Computed values

tetragonal GaNaS2 (I-42d, #122) / HSE06 / theoretical band gap 3.80 eV
orthorhombic SrLiSb (Pnma, #62) / r2SCAN / volume 27.5 Å³/atom; vs measured: volume = 27.29 Å³/atom (diffraction)
monoclinic TcCoCl6 (C2/c, #15) / r2SCAN+U / density 3.09 g/cm³ / energy above competing phases -24 meV/atom
cubic AlTlCs2H6 (Fm-3m, #225) / r2SCAN / density 4.85 g/cm³ / energy above competing phases 63 meV/atom / cohesive energy 2.31 eV/atom
trigonal MgCu2S2 (P-3m1, #164) / PBE / volume 15.8 Å³/atom
monoclinic CsWCl6 (cesium hexachlorotungstate(V)) (C2/c, #15) / r2SCAN+U+rVV10 / largest altermagnetic splitting 0.21 eV / mean altermagnetic splitting 0.058 eV / lead of the best altermagnetic order over the best other 0.1 meV per magnetic atom
rhombohedral SnAl2As2Te (R3m, #160), without spin polarization / r2SCAN / volume 26.2 Å³/atom
rhombohedral DyTlSe2 (R-3m, #166) / r2SCAN+rVV10 / volume 28.5 Å³/atom
rhombohedral Sn7CdAu2 (R3m, #160) / r2SCAN / formation energy -0.05 eV/atom
monoclinic PtSiS (Pc, #7) / r2SCANh / formation energy -0.86 eV/atom
triclinic Cs3NiO6 (P-1, #2) / r2SCAN+U / density 3.75 g/cm³ / energy above competing phases 40 meV/atom
tetragonal MoOF3 (molybdenum oxytrifluoride) (I4mm, #107) / r2SCAN+D4 / volume 12.8 Å³/atom
rhombohedral ZnLu3P3S (R3m, #160) / r2SCAN+rVV10 / bulk modulus 90 GPa
rhombohedral YCrO3 (yttrium chromite) (R3c, #161), double counting: following, kelvin: 600 / PBEsol+DMFT at 600 K / magnetic ions' share of the states at the poorer edge of the gap by DMFT, taken as 0 if there is no gap or a wide band sets it 76 % / mean lasting moment of the Cr atoms by DMFT 2.9 μB
orthorhombic Y2Se3 (yttrium sesquiselenide) (Immm, #71) / r2SCAN+rVV10 / formation energy -2.18 eV/atom
RbMoS2 (P-1) / r2SCAN+rVV10 / net magnetic moment 0.00 μB/atom
OsO2F (C2) / r2SCAN+rVV10 / density 8.95 g/cm³ / cohesive energy 5.18 eV/atom
Sc6Sn2As (P-62m) / HSE06 / theoretical band gap 0.00 eV
tetragonal Al5CoV (P4/mmm, #123) / r2SCAN / largest atomic moment 1.78 μB / magnetisation 0.21 T / size of the spin polarisation at Fermi level 25 % / lead of parallel spins over the best other order 3 meV per magnetic atom
Cs2CuInCl6 (Fm-3m), anion: Cl / r2SCAN+rVV10 / energy of hydrolysis to HCl 0.38 eV per H₂O
wurtzite-derived BeCN2 / PBE / density 3.27 g/cm³ / energy above competing phases 81 meV/atom / cohesive energy 5.90 eV/atom
CuZnFe4O8 (Cm) / r2SCAN+U / volume 10.7 Å³/atom
orthorhombic CoTlO3 (Pnma, #62) / r2SCAN / net magnetic moment 0.00 μB/atom
B19 MoIr (Pmma) / PBE / shear modulus 175 GPa / Young's modulus 443 GPa
ReAlSi (Fdd2) / PBE / net magnetic moment 0.00 μB/atom
orthorhombic FeCoNiO4 (Imma, #74) / HSE06 / largest atomic moment 4.00 μB / magnetisation 0.49 T
orthorhombic CuNi2Ca2Si4 (Cmcm, #63) / r2SCAN / net magnetic moment 0.00 μB/atom
ZnHfTeO6 (R3) / r2SCANh / net magnetic moment 0.00 μB/atom
monoclinic CrPdCl6 (C2, #5) / HSE06 / band gap by HSE06 1.67 eV
rhombohedral AsCl5 (arsenic pentachloride) (R-3m, #166) / r2SCAN+D4 / volume 30.3 Å³/atom
tetragonal TlAlF4 (thallium tetrafluoroaluminate) (I4/mcm, #140) / r2SCAN+rVV10 / density 6.33 g/cm³ / energy above competing phases -25 meV/atom / cohesive energy 4.90 eV/atom; vs measured: TlAlF4 (tetragonal, P4/mmm): density = 6.09 g/cm³
chalcopyrite CaGeN2 / AFQMC on the volume (with the RPA's size correction and r2SCAN's curve) / volume by AFQMC 13.18 Å³ per atom / bulk modulus by AFQMC 111 GPa